{"formula": "Rb2OsBr6", "sg": "Fm-3m", "case": "(111) surface, 6.0 Å film", "xc": "PBEsol", "theoretical band gap [eV]": 0.00}
{"formula": "α-LiAlO2", "sg": "R-3m", "case": "(11-20) surface, 4.2 Å film", "xc": "r2SCAN", "theoretical band gap [eV]": 3.10}
{"formula": "zinc-blende ZnSe (1 1 0) surface", "sg": "F-43m", "case": "10.1 Å film", "observed": "bulk ZnSe (sphalerite, F-43m): band gap = 2.58 eV (at Γ)", "xc": "PBEsol+D3(BJ)", "theoretical band gap [eV]": 1.69}
{"formula": "Cd3SeTe2", "sg": "Imm2", "case": "(010) surface, 20.2 Å film", "xc": "PBEsol", "theoretical band gap [eV]": 0.86}
{"formula": "monoclinic Al7P3As4", "sg": "C2", "xc": "HSE06@PBE", "theoretical band gap [eV]": 2.17}
{"formula": "trigonal Ga2Al4AsPSb4", "sg": "P3m1", "xc": "HSE06@PBE", "theoretical band gap [eV]": 0.68}
{"formula": "monoclinic ordered MoS1.25Se0.25Te0.5", "sg": "Cm", "xc": "GLLB-SC", "theoretical band gap [eV]": 1.14}
{"formula": "cubic RuGe (1 1 0) surface", "sg": "Pm-3m", "case": "4.2 Å film", "observed": "bulk RuGe (B20 cubic, P213): band gap = 0.15 eV (ceramic, electrical resistivity)", "xc": "LDA", "theoretical band gap [eV]": 0.00}
{"formula": "hexagonal MoSeTe", "sg": "P6_3mc", "xc": "HSE06@PBE", "theoretical band gap [eV]": 1.10}
{"formula": "orthorhombic Ta3Ge2Si4 (0 0 1) surface", "sg": "C222", "case": "19.9 Å film", "xc": "LDA", "theoretical band gap [eV]": 0.00}
{"formula": "bismuth (Bi)", "case": "(0001)-oriented slab, about 8 Å thick, with Sb for the outermost Bi", "xc": "WC", "theoretical band gap [eV]": 0.00}
{"formula": "monoclinic In6Se5S", "sg": "Cm", "case": "isolated sheet, 1 layer", "xc": "HSE06@PBE", "theoretical band gap [eV]": 2.36}
{"formula": "Hf2ZrS6", "sg": "C2/m", "xc": "PBEsol", "theoretical band gap [eV]": 0.68}
{"formula": "MoW2S3Te3", "case": "isolated sheet", "xc": "LDA (VWN)", "theoretical band gap [eV]": 1.08}
{"formula": "3C-gallium phosphide", "observed": "band gap = 2.26 eV (zinc blende, indirect)", "xc": "HSE06", "theoretical band gap [eV]": 2.39}
{"formula": "ilmenite cadmium metastannate", "observed": "band gap = 3.07 eV (ilmenite)", "xc": "HSE03", "theoretical band gap [eV]": 2.47}
{"formula": "In4GaSb5", "sg": "Imm2", "observed": "Ga0.2In0.8Sb (alloy, F-43m): band gap = 0.23 eV (polycrystal, 300 K, electrical and optical)", "xc": "PBE", "theoretical band gap [eV]": 0.00}
{"formula": "rock-salt YN", "sg": "Fm-3m", "case": "(001) surface, 7.4 Å film", "observed": "bulk YN (Fm-3m): band gap = 1.5 eV", "xc": "PBE", "theoretical band gap [eV]": 0.37}
{"formula": "orthorhombic ordered W0.5Mo0.5Se2", "sg": "Pmma", "case": "isolated sheet, 1 layer", "observed": "W0.5Mo0.5Se2 (monolayer, P63/mmc): optical gap = 1.57 eV (monolayer, 300 K, photoluminescence)", "xc": "optB88-vdW", "theoretical band gap [eV]": 1.59}
{"formula": "hexagonal Na6ZnS4", "sg": "P6_3mc", "observed": "band gap = 3.47 eV (diffuse reflectance)", "xc": "r2SCAN", "theoretical band gap [eV]": 2.78}
{"formula": "Zn4S3Se", "sg": "P3m1", "case": "(11-20) surface, 5.7 Å film", "xc": "PBEsol", "theoretical band gap [eV]": 2.55}
{"formula": "tetragonal SrCo2As2", "sg": "I4/mmm", "xc": "PBEsol", "theoretical band gap [eV]": 0.00}
{"formula": "tetragonal ordered Mg0.25Cd0.5Zn0.25Se", "sg": "I-4", "xc": "PBE", "theoretical band gap [eV]": 1.02}
{"formula": "orthorhombic ordered GaAs0.4Sb0.6 (1 0 0) surface", "sg": "Imm2", "case": "6.3 Å film", "xc": "HSEsol", "theoretical band gap [eV]": 0.63}
{"formula": "rhombohedral ordered Si0.5Ge0.25Sn0.25 (11-20) surface", "sg": "R3m", "case": "4.1 Å film, hydrogen-capped", "xc": "PBEsol", "theoretical band gap [eV]": 2.00}
{"formula": "triclinic In2Ga4ScAlO12", "sg": "P1", "xc": "r2SCAN", "theoretical band gap [eV]": 2.33}
{"formula": "SiSn", "sg": "F-43m", "case": "(110) surface, 6.4 Å film, hydrogen-capped", "xc": "HSE06@PBE", "theoretical band gap [eV]": 2.04}
{"formula": "monoclinic ordered Ga0.25Al0.75As", "sg": "Cc", "observed": "Ga0.25Al0.75As (alloy, F-43m): band gap = 2.0 eV (300 K, indirect, Schottky barrier photoresponse)", "xc": "PBE+D3(BJ)", "theoretical band gap [eV]": 1.36}
{"formula": "rhombohedral Hf3SSe5", "sg": "R3", "case": "isolated sheet, 2 layers", "xc": "HSE06@PBE", "theoretical band gap [eV]": 1.45}
{"formula": "brookite TiO2", "sg": "Pbca", "observed": "band gap = 3.2 eV (brookite, approximate)", "xc": "PBEsol", "theoretical band gap [eV]": 2.31}
{"formula": "monoclinic hafnia", "sg": "P2_1/c", "observed": "band gap = 5.7 eV (monoclinic)", "xc": "HSE06@PBE", "theoretical band gap [eV]": 5.86}
{"formula": "tetragonal InAl2As3 (1 0 0) surface", "sg": "I-4m2", "case": "4.1 Å film", "xc": "revPBE", "theoretical band gap [eV]": 1.69}